Within phonons alone in r2SCAN, at 300 K, the rhodium iridium boride RhIrB2 [P-6m2] is found to have an electron λ_mfp (300 K, r2SCAN) of 27.4 nm.
Within HSE06, the bismuth ruthenium telluride BiRuTe [P2_1/c] is found to have a calculated VBM–CBM gap of 0.8 eV.
the calcium gallium germanide CaGa2Ge2 [P-3m1] was studied in r²SCAN, where its magnetization M equals 0.0 μB per atom.
LiBS2 (lithium metathioborate) [I-42d] was studied in r²SCAN, where its ΔE_f equals -0.9 eV per atom.
Within r²SCAN, LuRhIn5 intermetallic [P4/mmm] is found to have a ΔE_f of -0.5 eV per atom.
pyrochlore dysprosium titanate was studied in r²SCAN, where its optical dielectric constant equals 5.42, its lowest optical phonon frequency equals 18 cm⁻¹, its highest optical phonon frequency for q → 0 including the nonanalytic term equals 786 cm⁻¹, its refractive index for light polarised along the slowest principal axis equals 2.33 and its largest principal Born effective charge of Ti equals 6.60 e. When it is measured, the electronic permittivity is 5 (parameter of oscillator fit to infrared reflectivity).
Within PBEsol, quasi-harmonic to first order, LaRu2P2 [I4/mmm] is found to have an α_L (directional mean, 300 K, PBEsol) of 5.9 10⁻⁶/K, an average linear thermal expansion coefficient from 300 to 1000 K calculated with PBEsol of 6.4 10⁻⁶/K and an average Grüneisen parameter at room temperature (PBEsol) of 0.84.
Within r²SCAN, the hafnium nickel phosphide HfNiP [Pnma] is found to have a ΔE_f of -1.1 eV per atom.
NaDyTi2O6 [R3] was studied in PBEsol, for one domain at 0 K, where its abs(d_33) equals 22.4 pC/N.
the lanthanum rhodium phosphide LaRh2P2 [P4/nmm] was studied in LDA, where its TD-DFT reflectivity R at λ = 58.4 nm equals 11.1 %, its TD-DFT reflectivity R at λ = 30.4 nm equals 1.15 %, its TDDFT absorption depth at 58.4 nm equals 8.2 nm and its TDDFT absorption depth at 30.4 nm equals 23.2 nm.
Within derived from HSE06 and from r2SCAN's bands fitted to HSE06's (with spin-orbit coupling), ZnBeS2 [I-42d] (temperature: 300, bands: hse06, carriers: holes, doping: 19) is found to have a calculated E_g (with SOC) of 4.12 eV.
Within PBEsol, the lutetium niobium hydride LuNb3H8 [Pm-3m] is found to have an ω_log of 13.9 meV, a London penetration depth λ_L in the clean limit of 61 nm, a superconducting coherence length in the clean limit of 690 nm and a λ_ep⟨(ħω)²⟩ of 752 meV².